Simulation summary

Formula; Space group; Case; Functional; Remark; Result; lab value
CuAu-ordered In0.5Ga0.5P; -; -; PW91; -; computed minimum vertical band gap 0.723 eV; In0.5Ga0.5P (alloy, F-43m): band gap 1.9 eV (298 K, direct, random alloy (disordered Ga/In))
rhombohedral AgIn; R-3m, no. 166; -; r2SCAN+rVV10; -; "D(E) averaged from about 0.2 eV below to about 0.2 eV above EF 0.311 states/eV per atom; mean magnitude of the group velocity on the Fermi surface 12.82 10⁵ m/s"; -
NaTl-type LiCd; Fd-3m; -; LDA; without LO-TO splitting; highest optical phonon frequency at Γ 350 cm⁻¹; -
BaCaAu2Si2; Pmm2; -4.5% uniaxial strain along [001]; PBEsol; -; "unit-cell edge length a 4.317 angstrom; unit cell dimension b 4.703 angstrom; cell length c 7.103 angstrom; calculated density 7.225 g/cm^3; mean distance to the closest neighbouring atom 2.696 angstrom; smallest first-neighbour distance of calcium 3.264 angstrom"; -
trigonal Sc3Ga2AlN6; P3m1, no. 156; -; PBE; -; electron band mass 0.27 m0; -
rhombohedral ordered Cd0.5Hg0.5S; R3m, no. 160; +2.4% biaxial strain in the (0001) plane; PBE; -; volume per atom 27.3 Å^3/atom; -
trigonal AlBN2; P3m1, no. 156; +1.5% biaxial strain in the (0001) plane; PBEsol; -; "minimum optical phonon frequency ω_min at the Γ point (imaginary modes negative) 301.7 cm⁻¹; relative permittivity εr (electronic contribution, averaged over directions) 4.946"; -
hexagonal TiMoN2; P-6m2, no. 187; +1.2% uniaxial strain along [1-100]; PBE; -; "unit-cell edge length a 2.917 angstrom; cell length c 5.395 angstrom; calculated density 7.235 g/cm^3; mean distance to the closest neighbouring atom 2.144 angstrom; smallest first-neighbour distance of nitrogen 2.140 angstrom; d_max from N to its first coordination shell 2.163 angstrom"; -
trigonal Nd2Se3; P-3m1, no. 164; -; PW91; -; magnetic moment 1.20 μB per atom; -
hexagonal MnTe; P6_3/mmc, no. 194; +1.2% biaxial strain in the (0001) plane; PBEsol; -; "unit-cell edge length a 4.020 angstrom; cell length c 6.131 angstrom; calculated density 7.065 g/cm^3; mean distance to the closest neighbouring atom 2.781 angstrom; smallest first-neighbour distance of manganese 2.781 angstrom; d_max from Mn to its first coordination shell 3.066 angstrom"; unstrained MnTe (α, NiAs type, P63/mmc): a = 4.13, c = 6.672 Å (175 K), density 6.14 g/cm³ (from older lattice constants, X-ray lattice constants)
Ga2Al5; C2/m; -; PET-OMAD-S (machine-learned potential); -; "Voigt–Reuss–Hill shear modulus 22.02 GPa; Young's modulus (Voigt–Reuss–Hill average) 60.09 GPa"; -
Rb2Cr2O7; C2/c; +1.5% uniaxial strain along [010]; LDA; -; "unit-cell edge length a 12.90 angstrom; unit cell dimension b 7.427 angstrom; cell length c 7.458 angstrom; calculated density 3.598 g/cm^3; mean distance to the closest neighbouring atom 1.836 angstrom; smallest first-neighbour distance of rubidium 2.778 angstrom"; "Rb2Cr2O7 (C2/c): a = 13.33, b = 7.55, c = 7.73 Å (X-ray diffraction, on the paper's own axes); unstrained Rb2Cr2O7 (triclinic, P-1): density 3.125 g/cm³"
rhombohedral Cd2TiGeO6; R3, no. 146; -; MACE-MPA-0 (machine-learned potential); -; single-crystal elastic constant C44 28.65 GPa; -
CuAu-I ordered In0.5Ga0.5As; -; -; SCAN; -; volume per atom 25.5 Å^3/atom; -
cubic Ru; Fm-3m, no. 225; -; SevenNet-l3i5 (machine-learned potential); -; "Voigt–Reuss–Hill shear modulus 91.80 GPa; Young's modulus (Voigt–Reuss–Hill average) 251.3 GPa; single-crystal elastic constant C11 393.6 GPa; single-crystal elastic constant C12 280.9 GPa; single-crystal elastic constant C44 127.4 GPa; VRH Poisson's ratio 0.368"; "Ru (P63/mmc): shear modulus 172.6 GPa, Young's modulus 411.88 GPa; Ru (hcp, P63/mmc): Poisson's ratio 0.25 (298 K, annealed)"
GeHf2O6; C222; -1% biaxial strain in the (100) plane; PBE; -; volume per atom 22.4 Å^3/atom; -
trigonal CdF2; P3_121, no. 152; -; LDA; doubtful: it includes the strain energy of another functional's geometry; total energy with respect to the P6222 structure -201.0 meV atom⁻¹; -
tetragonal Ba2TiSnO6; P4/mmm, no. 123; -1% biaxial strain in the (100) plane; rigid-ion Morse (force field); -; volume per atom 13.2 Å^3/atom; -
trigonal NiZnInSn; P3m1, no. 156; -; r2SCAN; -; "D(E) averaged from about 0.2 eV below to about 0.2 eV above EF 0.434 states/eV per atom; mean magnitude of the group velocity on the Fermi surface 8.152 10⁵ m/s"; -
rhombohedral Pt3IrAl4; R3, no. 146; -2% uniaxial strain along [0001]; PBEsol; -; computed VBM–CBM gap 0.00 eV; -
hexagonal WVSe4; P-6m2, no. 187; -2.25% uniaxial strain along [1-100]; vdW-DF-cx; -; magnetic moment 0.14 μB per atom; -
orthorhombic TaRe; Cmmm, no. 65; +1% uniaxial strain along [010], other dimensions held; PBE; -; "D(E) averaged from about 0.2 eV below to about 0.2 eV above EF 0.508 states/eV per atom; mean magnitude of the group velocity on the Fermi surface 7.013 10⁵ m/s; E_strained − E_unstrained 2.208 meV atom⁻¹; σ_uniaxial (tensile > 0) 4.137 GPa"; -
cubic LaPtCdCu; F-43m, no. 216; -; PBEsol; -; ΔHf -0.42 eV per atom; -
rhombohedral InSb3Se6; R3m, no. 160; -; HSEsol; -; computed minimum vertical band gap 0.262 eV; -
rhombohedral Cu2Sc3GaO8; R-3m, no. 166; +1.5% biaxial strain in the (11-20) plane; HSE06; -; largest atomic spin magnetic moment 0.809 μB; -
tetragonal ordered In0.75Ga0.25Se; I-42m, no. 121; -1.5% uniaxial strain along [001]; r2SCAN; -; "unit-cell edge length a 8.165 angstrom; cell length c 6.492 angstrom; calculated density 5.602 g/cm^3; mean distance to the closest neighbouring atom 2.660 angstrom; smallest first-neighbour distance of gallium 2.437 angstrom; d_max from Ga to its first coordination shell 2.437 angstrom"; -
Ba2RuTaO6; P4/mmm; -; PET-OMat-S (machine-learned potential); -; "Voigt–Reuss–Hill shear modulus 87.68 GPa; Young's modulus (Voigt–Reuss–Hill average) 222.0 GPa; single-crystal elastic constant C11 292.4 GPa; single-crystal elastic constant C12 118.5 GPa; single-crystal elastic constant C13 78.37 GPa; single-crystal elastic constant C33 289.6 GPa"; -
monoclinic Ga3Al3As5Sb; Cm, no. 8; +2% biaxial strain in the (001) plane, other dimensions held; r2SCAN; -; "mean distance to the closest neighbouring atom 2.494 angstrom; smallest first-neighbour distance of antimony 2.611 angstrom; d_max from Sb to its first coordination shell 2.650 angstrom"; -
rhombohedral Mg2TiSnO6; R3, no. 146; -2.4% biaxial strain in the (10-10) plane; PBEsol; -; volume per atom 10.5 Å^3/atom; -
AgTlTe; Pnma; -0.8% biaxial strain in the (001) plane; PBE; -; volume per atom 28.9 Å^3/atom; unstrained AgTlTe (Pnma): volume 27.44 Å³/atom (diffraction)
GaSe; -; sheet, on the lattice of GaS; PBEsol+D3(BJ); -; electron affinity χ 3.63 eV; -
L10 AuCu; P4/mmm, no. 123; at 4.5 GPa; WC; -; volume per atom 13.9 Å^3/atom; AuCu (P4/mmm) at ambient pressure: volume 14.39 Å³/atom (diffraction)